Benchmark for cubic CsPbF3

### Density
| source | value | notes |
|---|---|---|
| DFT-PBE | 5.607 g/cm³ | calculated |
| DFT-PBEsol | 5.938 g/cm³ | calculated |
| rev-vdW-DF2 | 5.77 g/cm³ | calculated |
| DFT-HSE06 | 5.71 g/cm³ | calculated |
| DFT-r2SCAN | 5.84 g/cm³ | calculated |
| r2SCAN+rVV10 | 5.96 g/cm³ | calculated |
| PBE0 | 5.72 g/cm³ | calculated |
| DFT (LDA) | 6.281 g/cm³ | calculated |
| experiment | 6 g/cm³ | - |

### Volume
| source | value | notes |
|---|---|---|
| DFT-r2SCAN | 22.57 Å³/atom | calculated |
| PBE+D3 | 23.21 Å³/atom | calculated |
| DFT-PBEsol | 22.21 Å³/atom | calculated |
| DFT (LDA) | 20.94 Å³/atom | calculated |
| PBE0 | 23.05 Å³/atom | calculated |
| rev-vdW-DF2 | 22.85 Å³/atom | calculated |
| MS-PBEl | 23.71 Å³/atom | calculated |
| DFT-PBE | 23.54 Å³/atom | calculated |
| r2SCAN+D3(BJ) | 21.92 Å³/atom | calculated |
| PET-MAD-S 1.6 (machine-learned potential) | 22.54 Å³/atom | calculated |
| PET-OMAD-S+D3(BJ) (machine-learned potential) | 21.79 Å³/atom | calculated |
| MACE-MPA-0 (machine-learned potential) | 23.66 Å³/atom | calculated |
| CHGNet 0.3.0 (machine-learned potential) | 23.7 Å³/atom | calculated |
| DFT-HSE06 | 23.08 Å³/atom | calculated |
| experiment | 21.77 Å³/atom | diffraction |

### Lattice constant a
| source | value | notes |
|---|---|---|
| DFT (LDA) | 4.718 Å | calculated |
| DFT-PBEsol | 4.805 Å | calculated |
| DFT-PBE | 4.896 Å | calculated |
| DFT-r2SCAN | 4.832 Å | calculated |
| experiment | 4.775 Å | diffraction |
| experiment | 4.81 Å | perovskite, high-temperature form |